- CrB-type VB: BLYP atomic volume 9.4 Å³/atom [lab value: volume 9.43 Å³/atom (diffraction)]